Simulation summary

In2GaPAs2 (space group P3m1), +1% uniaxial strain along [0001]
functional: SevenNet-l3i5 (machine-learned potential)
lowest optical phonon frequency at Γ (imaginary shown as negative): 53.11 1/cm

α-LiIO₃, -2% biaxial strain in the (0001) plane
functional: PBE
lowest optical phonon frequency at Γ (imaginary shown as negative): 96.92 1/cm
average electronic part of the relative permittivity: 3.809
static refractive index n(0) averaged over directions: 1.952
double refraction (ne − no): -0.127
experiment: unstrained LiIO3 (P63): electronic permittivity = 3.61 (in the basal plane, measured optical dielectric tensor), refractive index = 1.86 (single crystal); unstrained LiIO3 (α, P63): size of the birefringence = 0.1406 (single crystal, at 1060 nm)

fluorite-type CoSi₂, at 10 GPa
functional: PET-OMat-S (machine-learned potential)
lowest optical phonon frequency at Γ (imaginary shown as negative): 341.7 1/cm

scandium aluminum nitride Sc₃AlN₄ (space group I4/mmm)
functional: r2SCAN
lowest optical phonon frequency at Γ (imaginary shown as negative): -92.80 1/cm